cubic ammonium hexachloropalladate(IV) (Fm-3m) by HSE06+D3 -> calculated smallest direct gap 2.27 eV, ρ_calc 2.58 g/cc, energy relative to the most stable decomposition products 6 meV per atom [experiment: density = 2.418 g/cm³ (I1_1 cubic)]
tetragonal Ba2Bi3K2Na (I-42m) by r2SCAN+rVV10 -> ΔEf -0.77 eV per atom
rhombohedral LaO2Rb (R-3m) by r²SCAN -> average volume per atom 19.9 Å3/atom [experiment: volume = 19.82 Å³/atom (diffraction)]
tetragonal H2NaPt (P4/mmm) by r²SCAN -> ΔEf -0.34 eV per atom
cubic CTh2 (Fd-3m) by r²SCAN -> width of the hyperbolic energy window 0.00 eV, C*ab 8, L* value 79, a* value 1, CIELAB b* 8, minimum ħω_p over polarizations 3.48 eV
NaCa3NbN4 (P-1) by r2SCANh -> calculated VBM–CBM gap 2.63 eV
BaRu4Sn2 (I4/mcm), element: Sn by PET-MAD, harmonic, on a structure that the potential relaxed and DFT didn't -> single-axis rms vibrational amplitude of tin at 298 K with a machine learning interatomic potential 0.090 Å
cubic AlIrLiPt (F-43m) by PBEsol -> resistivity ρ at 300 K 2.4 uOhm cm
trigonal Cu15Li15Mg6Sb4 (P-3m1) by PBEsol -> calculated VBM–CBM gap 0.00 eV
triclinic AgAu3O6 (P1) by r2SCAN+rVV10 -> ΔEf -0.16 eV per atom
rhombohedral F6HgPb (R-3) by HSE06 -> calculated smallest direct gap 3.11 eV
RbKO2 (C2221), temperature: 300 by Boltzmann equation in PET-MAD, on a structure that the potential relaxed and DFT didn't -> Tr(κL)/3 at 300 K (BTE, ML interatomic potential) 1.32 W/(m K), highest principal lattice thermal conductivity at 300 K from the Peierls–Boltzmann equation with a machine-learned force field 1.49 W/(m K), lattice contribution to the thermal conductivity at 300 K, minimized over direction (Boltzmann equation, ML interatomic potential) 1.16 W/(m K), κL anisotropy (max/min) at 300 K from the phonon BTE with an ML potential 1.28, directionally averaged lattice thermal conductivity κL of the isotopically pure crystal at 300 K from the phonon BTE with an ML potential 1.32 W/(m K), mean relative phonon linewidth at 300 K (BTE, machine-learning potential) 7.9 %
trigonal technetium (P-3m1) by r2SCAN+rVV10 -> magnetization M 0.00 μB per atom
HfSb (P213) by PBEsol -> λ⟨ω²⟩ 61 meV², logarithmic average phonon frequency ω_log 13.2 meV
orthorhombic BaCs2O2 (Pbcn) by HSE06 -> calculated smallest direct gap 2.83 eV
rhombohedral KO3Pd2 (R-3m) by r²SCAN -> calculated Kane energy parameter of the lowest vertical band-to-band transition 0.00 eV, calculated absorption onset relative to the band gap 0.32 eV
monoclinic zirconium fluoride (P21/c) by HSE06 -> calculated smallest direct gap 7.88 eV
KSrTa2O6 (P4/mmm) by time-dependent LDA -> energy of the dominant peak in the electron energy-loss spectrum from time-dependent DFT 29.3 eV
tetragonal HgK2O2 (I4/mmm) by HSE06 -> calculated VBM–CBM gap 3.37 eV
YNi2Ir3 (P6/mmm) by r²SCAN -> ΔEf -0.44 eV per atom
orthorhombic Bi3I2NaO4 (Amm2) by r²SCAN -> ΔEf -1.31 eV per atom
rhombohedral BaNa2Rb2Sb2 (R-3m) by r2SCAN+rVV10 -> magnetization M 0.00 μB per atom
cubic H6IrK2 (Fm-3m) by r²SCAN -> ω_max(Γ) without LO-TO splitting 2064 cm⁻¹, wavenumber of the softest optical phonon -530 cm⁻¹
monoclinic antimony(III) oxide fluoride (P21/c) by PBE+D3 -> magnetization M 0.00 μB per atom